Calculated properties

compound & symmetry & method & remark & bulk modulus [GPa] & measured \\
\hline
FrCsBr2Cl2 & P-1 & PBEsol & - & 9 & - \\
Ca2MoCuN2 & Pmmm & PBEsol & doubtful: it relaxed to a cell whose proportions differ from the given one's by over 8% & 100 & - \\
CoSr2I6 & C2/m & rVV10 & - & 23 & - \\
LaPtZn & P-6m2 & PBEsol & - & 92 & - \\
Zr4RhGe & I422 & PBEsol & - & 135 & - \\
GaSiIO6 & P312 & PBEsol & - & 219 & - \\
ZnTe & F-43m & AFQMC & - & 51 & bulk modulus = 51 GPa \\
LiScSTe & Cc & SevenNet-l3i5 (machine-learned potential) & - & 30 & - \\